Calculated properties

orthorhombic strontium zinc oxide(010) surface in Pnma, no. 62, 6.6 Å film by r2SCAN => valence band maximum below the vacuum level 5.03 eV
monoclinic zirconium(IV) sulfide(100) surface in P2_1/m, no. 11, 9.6 Å film by PBEsol => valence band maximum below the vacuum level 5.93 eV; vs experiment: ZrS2 (P-3m1): ionisation energy = 6.9 eV (single crystal, (001) face, photoemission threshold)
orthorhombic yttrium sesquiselenide(001) surface in Fddd, no. 70, 6.0 Å film by PBEsol => valence band maximum below the vacuum level 4.95 eV
YAsSe in Pnma, (010) surface, 3.9 Å film by WC => valence band maximum below the vacuum level 5.09 eV
BeHgS2 in Pmn21, (010) surface, 15.3 Å film by HISS => valence band maximum below the vacuum level 6.25 eV
monoclinic MgTe4Y2(001) surface in C2/m, no. 12, 13.1 Å film by BEEF-vdW => valence band maximum below the vacuum level 4.84 eV
triclinic AsNbO4 in P-1, no. 2, free-standing 2D crystal, 1 layer by LDA => valence band maximum below the vacuum level 6.60 eV
tetragonal Ca4PbTe5(100) surface in I4/mmm, no. 139, 4.5 Å film by HSE06 => valence band maximum below the vacuum level 5.37 eV
trigonal Cl6GeKV(11-20) surface in P312, no. 149, 9.8 Å film by r2SCAN => valence band maximum below the vacuum level 6.06 eV
CaF4Mg, (001)-cut slab, about 8 Å thick (on the ordered crystal's own axes), with H for the outermost F by HSEsol => valence band maximum below the vacuum level 6.35 eV
tetragonal ordered Mg0.5Zn0.5S(110) surface in I-42d, no. 122, 9.8 Å film by r2SCAN => valence band maximum below the vacuum level 6.48 eV
tetragonal CaS3Sn2(110) surface in I4/mmm, no. 139, 11.4 Å film by rev-vdW-DF2 => valence band maximum below the vacuum level 4.53 eV
tetragonal AgBSe2(110) surface in I-42d, no. 122, 6.0 Å film by PBEsol => valence band maximum below the vacuum level 5.46 eV
CuC4N2H4Cl2, Cd(Cu) in a sheet, 1 in 4 by r2SCAN => valence band maximum below the vacuum level 5.94 eV
monoclinic O4SnZr(001) surface in C2/c, no. 15, 7.6 Å film by HSE06 => valence band maximum below the vacuum level 7.42 eV
CsGaH4 in Pnma, (100) surface, 14.8 Å film by r2SCAN => valence band maximum below the vacuum level 6.27 eV
Cu2CrSe4, Ga substituting for Cu in a sheet, 1 in 8 by r2SCAN => valence band maximum below the vacuum level 5.39 eV
monoclinic AlBa2PSi(010) surface in P2_1/m, no. 11, 4.3 Å film by HSE06 => valence band maximum below the vacuum level 2.20 eV
orthorhombic ordered Ga0.4Al0.6As0.6Sb0.4(100) surface in Imm2, no. 44, 6.2 Å film by MS-B86bl => valence band maximum below the vacuum level 4.81 eV
ordered MoS0.5SeTe0.5, neutral V(Se) (site 1 of 2) in a sheet, 36-atom cell by LDA (remark: doubtful) => valence band maximum below the vacuum level 4.97 eV
InAlS2 in C2, (100) surface, 5.0 Å film by PBEsol => valence band maximum below the vacuum level 5.62 eV
hexagonal molybdenum ditelluride in P-6m2, no. 187, free-standing 2D crystal, 2 layers by HISS => valence band maximum below the vacuum level 5.25 eV; vs experiment: MoTe2 (P63/mmc): ionisation energy = 4.9 eV ((0001) face, photoemission)
Cd2ZnSeTe2 in Cm, (010) surface, 8.8 Å film by r2SCAN-L => valence band maximum below the vacuum level 5.53 eV
NaMnSi2O6 in C2/c, (110) surface, 12.6 Å film by HSE06 => valence band maximum below the vacuum level 7.06 eV